DFT results

compound & symmetry & system & functional & remark & result & lab value \\
\hline
ZrGeO4 & I41/a & +1.5% biaxial strain in the (001) plane & DD-r2SCANH & - & calculated smallest valence-to-conduction band gap at the same k-point 6.543 eV & - \\
Ca$_{2}$CdIBr$_{5}$ & Cm & -1.2% uniaxial strain along [010] & r2SCANh+SOC & - & calculated smallest valence-to-conduction band gap at the same k-point 3.827 eV & - \\
ordered LaAl$_{0.75}$Ga$_{0.25}$O$_{3}$ & P$\bar{1}$ & - & B3LYP & - & calculated smallest valence-to-conduction band gap at the same k-point 6.049 eV & - \\
ZnGeP$_{2}$ & Pna2$_{1}$ & - & HSE & - & calculated smallest valence-to-conduction band gap at the same k-point 2.001 eV & ZnGeP2 (I-42d): smallest direct gap 2.39 eV (300 K, reflectance spectra) \\
CuTaO$_{3}$ & R$\bar{3}$ & - & HSE & - & calculated smallest valence-to-conduction band gap at the same k-point 3.164 eV & CuTaO3 (R-3c): band gap 2.23 eV (powder, diffuse reflectance) \\
CaO$_{3}$ & Aea2 & - & mBJ & - & calculated smallest valence-to-conduction band gap at the same k-point 5.184 eV & - \\
Rb2OsO2F4 & C2/m & +1.5% shear strain between [010] and [100] & HSE & - & calculated smallest valence-to-conduction band gap at the same k-point 3.181 eV & - \\
ordered Mg$_{0.25}$Cd$_{0.25}$Hg$_{0.5}$S & I$\bar{4}$2m & - & HSE & - & calculated smallest valence-to-conduction band gap at the same k-point 1.694 eV & - \\
half-Heusler HfPtGe & F$\bar{4}$3m & - & r2SCAN+SOC & - & calculated smallest valence-to-conduction band gap at the same k-point 1.408 eV & - \\
SrZrF$_{6}$ & Fm$\bar{3}$m & - & mBEEF & - & calculated smallest valence-to-conduction band gap at the same k-point 7.672 eV & - \\
TiIrZnAl & F-43m & -1% uniaxial strain along [111] & HSE & - & calculated smallest valence-to-conduction band gap at the same k-point 1.427 eV & - \\
AgGaSeTe & I2$_{1}$2$_{1}$2$_{1}$ & on the lattice of AgAlSeTe & HSE & - & calculated smallest valence-to-conduction band gap at the same k-point 1.302 eV & - \\
Ga$_{2}$Se$_{2}$Te & I4$_{1}$md & +3% biaxial strain in the (100) plane & HSE & - & calculated smallest valence-to-conduction band gap at the same k-point 2.332 eV & - \\
GaAl$_{2}$B$_{2}$N$_{5}$ & R3m & -2.25% biaxial strain in the (0001) plane, other dimensions held & r²SCAN & - & calculated smallest valence-to-conduction band gap at the same k-point 4.238 eV & - \\
MgScNO & P4/mmm & at 6 GPa & HSE & - & calculated smallest valence-to-conduction band gap at the same k-point 1.974 eV & - \\
ordered WS$_{0.25}$Te$_{1.75}$ & P3m1 & - & HSE & doubtful & calculated smallest valence-to-conduction band gap at the same k-point 0.404 eV & - \\
ordered BeHgS$_{0.5}$Te$_{1.5}$ & Pmm2 & -3% biaxial strain in the (001) plane, other dimensions held & evGW0@r2SCAN & - & calculated smallest valence-to-conduction band gap at the same k-point 1.199 eV & - \\
LiTiPdIn & F$\bar{4}$3m & - & HSE & - & calculated smallest valence-to-conduction band gap at the same k-point 1.379 eV; orientationally averaged effective hole mass (harmonic average) 0.814 mₑ & - \\
InAl$_{2}$As$_{3}$ & Imm2 & -2.4% biaxial strain in the (001) plane & WC & - & calculated smallest valence-to-conduction band gap at the same k-point 1.042 eV & - \\
LaTaO4 & Cmc21 & - & HSEsol & - & calculated smallest valence-to-conduction band gap at the same k-point 5.035 eV & - \\
GeS & Cmc2$_{1}$ & on the lattice of SnS & HSE & - & calculated smallest valence-to-conduction band gap at the same k-point 2.358 eV & unstrained GeS (Pnma): smallest direct gap 1.6 eV (single crystal, room-temperature absorption) \\
Li$_{2}$TiF$_{6}$ & P$\bar{3}$1m & - & HSE & - & calculated smallest valence-to-conduction band gap at the same k-point 6.889 eV & - \\
RbAgBr$_{2}$ & R$\bar{3}$m & - & HSE & - & calculated smallest valence-to-conduction band gap at the same k-point 3.668 eV & - \\
AgAlS$_{2}$ & P$\bar{4}$m2 & at 0.5 GPa & BEEF-vdW & - & calculated smallest valence-to-conduction band gap at the same k-point 1.696 eV & AgAlS2 (chalcopyrite, I-42d) at ambient pressure: band gap 3.13 eV \\